Na2MnFeF7 [Imma] was studied in r²SCAN, where its highest spin magnetic moment among all atomic sites equals 4.520 Bohr magnetons. Within PBE, Pb2SSe [Pmn21] (remark: doubtful: it includes the strain energy of another functional's geometry) is found to have a formation energy per atom of -0.5 eV per atom. Within PBE, HfRu2N3 [P-3m1] is found to have a D<sub>calc</sub> of 11.33 g/cc, an average nearest-neighbor distance ⟨d<sub>NN</sub>⟩ of 2.163 Å, an a of 3.264 Å, a lattice constant c of 6.713 Å and a mean Ru-site bond distance (CN = 6) of 2.165 Å. Ge2Sb2Te5 [Cm] (-1.2% uniaxial strain along [001]) was studied in PET-OMat-S (machine-learned potential), where its cell volume per atom equals 32 Å³/atom. Within LDA, AlAsBSb [#25] (remark: without LO-TO splitting) is found to have a highest optical phonon frequency at Γ of 568 cm^-1. Within PBEsol, O<sub>3</sub>SiZn [#155] is found to have a softest optical mode frequency at q = 0 (negative if unstable) of 87.37 cm^-1. Within PBEsol, beta-As<sub>2</sub>Mg<sub>3</sub> [#164] (remark: without LO-TO splitting) is found to have a highest optical phonon frequency at Γ of 285 cm^-1. YCr9Si2 [I41/amd] was studied in PBE, where its magnetic moment equals 0.0 Bohr magnetons per atom. Within r²SCAN, Ca<sub>4</sub>O<sub>8</sub>PbSn [#10] is found to have a m<sub>e</sub>* of 0.45 m_0. Within PET-OMat-S (machine-learned potential), CoGe<sub>4</sub>Ni<sub>3</sub> [#6] (-2.4% equibiaxial strain in (001)) is found to have a cell volume per atom of 13 Å³/atom. AlN<sub>4</sub>ScY<sub>2</sub> [#160] ([1-100]–[11-20] shear strain: +3%) was studied in PET-MAD-S 1.6 (machine-learned potential), where its strain energy per atom equals 3.138 meV atom⁻¹ and its τ<sub>shear</sub> equals 2.801 GPa. O<sub>4</sub>SnTi [#30] was studied in GW (G0W0 from PBEsol), where its computed band gap E<sub>g</sub> equals 4.2 eV. ordered ZnS<sub>0.875</sub>Se<sub>0.125</sub> [#156] was studied in LDA, where its hole eff. mass (directional harmonic avg.) equals 0.410 m_0. Measurements on CSi (P63mc) find a hole mass of 1 m_e (6H, p-type, Hall measurements). 6H-CSi was studied in mBJ, where its hole eff. mass (directional harmonic avg.) equals 0.612 m_0. Within PBE, ZrTiMo4N6 [P-3m1] is found to have a formation energy per atom of -0.7 eV per atom. SrMnCoAs2 [I-4m2] (+0.8% biaxial strain in the (001) plane) was studied in PBEsol, where its a equals 3.925 Å, its lattice constant c equals 11.43 Å, its D<sub>calc</sub> equals 6.627 g/cc, its average nearest-neighbor distance ⟨d<sub>NN</sub>⟩ equals 2.487 Å, its shortest As–X distance (X in the first shell) equals 2.300 Å and its longest As bond length in the first coordination shell equals 2.300 Å. An atomically thin sheet of PtSSe (+1.6% equibiaxial in-plane strain) was studied in PBEsol, where its strain energy per atom equals 5.379 meV atom⁻¹ and its average in-plane stress σ<sub>2D</sub> (+ tensile, − compressive) equals 1.537 N/m. Pb2HfTaO6 [Fm-3m] was studied in PBEsol, where its cell volume per atom equals 14 Å³/atom. Hf<sub>2</sub>Mo<sub>3</sub>N<sub>6</sub>W [#156] was studied in optB88-vdW, where its computed band gap E<sub>g</sub> equals 0.0 eV. MoWO6 [Amm2] was studied in PBE (remark: doubtful), where its hole eff. mass (directional harmonic avg.) equals 1.641 m_0. CrNbSe<sub>2</sub> [#187] (-2% equibiaxial strain in (10-10)) was studied in PBEsol (remark: not the ground state), where its DOS within ~0.2 eV of E<sub>F</sub> equals 0.364 states/eV per atom, its average v<sub>F</sub> equals 3.649 10⁵ m/s, its spin polarisation in the vicinity of the Fermi level equals 35.07 %, its highest spin magnetic moment among all atomic sites equals 3.373 Bohr magnetons, its strain energy per atom equals 13.65 meV atom⁻¹ and its average in-plane stress (σ<sub>xx</sub> + σ<sub>yy</sub>)/2 (tensile > 0) equals -5.458 GPa. In experiments on unstrained Au3Cu (Pm-3m), the volume is 15.76 Å³/atom (diffraction). Au<sub>3</sub>Cu [#221] (+2% uniaxial deformation along [001]) was studied in PET-OMAD-S (machine-learned potential), where its cell volume per atom equals 16 Å³/atom. Within PBEsol, W6AlSiC4 [P-6m2] (+2% uniaxial strain along [1-100]) is found to have a cell volume per atom of 12 Å³/atom. Within optB88-vdW, CNNbSi [#160] is found to have a DOS within ~0.2 eV of E<sub>F</sub> of 0.157 states/eV per atom and an average v<sub>F</sub> of 4.666 10⁵ m/s.